Simulation summary

When ZnTe (P63mc) is measured, the volume is 27.59 Å³/atom (diffraction). PBE+D3(BJ) gives hexagonal ZnTe in P63mc a volume of 29 Å³/atom.

LDA gives S in Pm-3m a near-Fermi-level density of states (DOS, window half-width ≈ 0.2 eV) of 0.439 states/eV per atom and a mean magnitude of the group velocity on the Fermi surface of 15.16 10⁵ m/s.

optB88-vdW predicts that YGa2AlN4 in P-42m has a mh* (harmonic average over directions) of 1.231 m_0.

TPSS gives ordered Ge0.25Si0.75 in P3m1 (under 2 GPa) a mh* (harmonic average over directions) of 0.225 m_0.

WC gives Ti2TaMoSi4 in Pmm2 (+0.75% biaxial strain in the (001) plane) a near-Fermi-level density of states (DOS, window half-width ≈ 0.2 eV) of 0.476 states/eV per atom.

PBE gives In2Ga2AsSb3 in Imm2 (under 0.5 GPa) a volume of 27 Å³/atom.

HSEsol predicts that a two-dimensional crystal of GaSe (uniaxially strained by -0.8% along a shortest lattice vector) has an ionization energy of 6.5 eV.

PBE+D3(BJ) gives WMoS2Se2 in P-6m2 (uniaxial [1-100] strain of +1%) a mean transverse normal strain of -0.171 %.

LDA gives HfZr3C2N2 in Cm (-4.5% biaxial strain in (001), no Poisson relaxation) a strain-induced change in total energy of 117.5 meV per atom and a mean in-plane normal stress in the tension-positive convention of -38.78 GPa.

As measured, BN (hexagonal (layered), P63/mmc) has a smallest direct gap of 6.42 eV (film, 300 K, photocurrent excitation spectroscopy). GW (G₀W₀@PBE) gives w-BN in P63mc (+0.5% uniaxial strain along [0001]) a theoretical direct band gap of 10.23 eV.

Experiment gives unstrained SiO2 (low quartz (trigonal), P3121) a = 4.91, c = 5.4 Å (low-temperature form, called beta in source). Experiment gives unstrained SiO2 (β-quartz (low-temperature, trigonal), P3121) a density of 2.65 g/cm³ (298 K). PBEsol predicts that α-quartz SiO2 in P3221 (-3% uniaxial strain along [1-100]) has a lattice constant a of 4.853 Å, a c of 5.462 Å, a density of 2.642 g/cm3, a nearest-neighbor distance averaged over all atoms of 1.620 Å, a shortest Si nearest-neighbour distance of 1.619 Å and a longest Si bond length in the first coordination shell of 1.625 Å.

HSE06@PBE predicts that CaGa4O7 in C2/c (uniaxial [001] strain of -3%) has a theoretical bandgap of 4.1 eV.

HSE06@PBE predicts that cubic perovskite BiAlO3 in Pm-3m has a theoretical direct band gap of 3.042 eV.

PBE predicts that Ba6Mg14NiCu8 in Fm-3m has a maximum spin magnetic moment on a single atom of 0.000 Bohr magnetons.

PW91 gives InGaSe2 in P63mc a theoretical direct band gap of 0.398 eV.

Experimentally, Fe (Fm-3m) has a Young's modulus of 120 GPa (austenite (fcc), 1185 K, dynamic technique), a C44 of 77 GPa (γ (fcc), single crystal, 1428 K, adiabatic, approximate) and an ordered moment of 0.7 μB (γ (fcc), for Fe, approximate, metastable γ-Fe at low temperature). Experimentally, Fe (Im-3m) has a shear modulus of 82 GPa (polycrystal, electrolytic). PBE gives fcc Fe in Fm-3m (remark: not the ground state) a mean magnitude of the group velocity on the Fermi surface of 3.764 10⁵ m/s, a spin polarization P close to the Fermi level of 13.02 %, a Hill-averaged shear modulus GH of 141.4 GPa, an isotropic Young's modulus in the Voigt–Reuss–Hill (VRH) scheme of 347.0 GPa, an elastic stiffness constant C44 of 184.8 GPa and a maximum spin magnetic moment on a single atom of 1.000 Bohr magnetons.